* YMnC$_2$ (Cmcm, orthorhombic), collinear uudd ordering: DFT-PBEsol atomic volume 11.6 Å3/atom
* rock-salt YSe (Fm-3m): PET-MAD-S 1.6 (machine-learned potential) atomic volume 23.9 Å3/atom [experimental value: volume 23.76 Å³/atom (diffraction)]
* TiNi$_2$Al (P4/mmm, tetragonal): PET-OMat-S (machine-learned potential) atomic volume 12.9 Å3/atom
* SiSn (P63mc), +1% biaxial strain in the (0001) plane: DFT-PBEsol atomic volume 27.3 Å3/atom